1. SmGa (space group Cmcm): r2SCAN E_f -0.72 eV atom⁻¹
2. gadolinium iron telluride (Gd2FeTe4) (space group Fd-3m): r2SCAN E_f -1.12 eV atom⁻¹
3. Li2(HF2)F (space group P-6m2): PBE E_f -2.50 eV atom⁻¹
4. palladium platinum silicide (PdPtSi) (space group P-62m): PBE E_f -0.71 eV atom⁻¹
5. lithium aluminum sulfide (LiAlS2) (space group I-42d): r2SCANh E_f -1.50 eV atom⁻¹
6. Hg2ZnSe2Cl2 (space group I212121): PBE E_f -0.63 eV atom⁻¹
7. BaCu4Al4 intermetallic (space group I4/m), no spin: r2SCAN E_f -0.26 eV atom⁻¹
8. C15 HfCo2: r2SCAN E_f -0.28 eV atom⁻¹; vs experimental value: formation enthalpy -118 kJ/mol, or -0.408 eV per atom (by direct synthesis calorimetry)
9. SrCoF6 (space group R-3): r2SCAN E_f -2.80 eV atom⁻¹
10. RaBaPb intermetallic (space group Pnma): r2SCAN+rVV10 E_f -0.69 eV atom⁻¹
11. rubidium aluminum antimonide (RbAlSb2) (space group P4_2/ncm): r2SCAN+rVV10 E_f -0.41 eV atom⁻¹
12. TlAsO3 (space group R-3): r2SCAN E_f -1.25 eV atom⁻¹
13. BaMnPF (space group P4/nmm): r2SCAN E_f -2.24 eV atom⁻¹
14. cesium silver chloride (CsAgCl3) (space group Pm-3m): r2SCAN+rVV10 E_f -1.41 eV atom⁻¹
15. Mn(BF4)F (space group P-1): r2SCAN+U E_f -3.02 eV atom⁻¹
16. NiAs2O6 (space group P-31m): PBE E_f -1.03 eV atom⁻¹
17. CsK2Lu3O6 (space group C2/m): HSE06 E_f -2.75 eV atom⁻¹
18. MnOF (space group I-42d): r2SCAN+U E_f -2.39 eV atom⁻¹
19. cesium gold iodide (Cs4AuI3) (space group Pm-3m): r2SCAN+rVV10 E_f -1.36 eV atom⁻¹
20. rubidium aluminum fluoride (RbAl2F6) (space group R-3m): r2SCAN E_f -3.40 eV atom⁻¹
21. kagome CoSn: PBE E_f -0.09 eV atom⁻¹; vs experimental value: formation enthalpy -7 kcal/mol, or -0.15 eV/atom (298 K)
22. β-V2O5: r2SCAN+rVV10 E_f -2.49 eV atom⁻¹; vs experimental value: V2O5 (Pmmn): formation enthalpy -373 kcal/mol, or -2.311 eV/atom (298 K)
23. cobalt platinum oxide (Co3PtO6) (space group R3): r2SCAN E_f -1.03 eV atom⁻¹
24. hafnium iron ruthenium germanide (HfFeRu4Ge2) (space group R-3m): r2SCAN+rVV10 E_f -0.46 eV atom⁻¹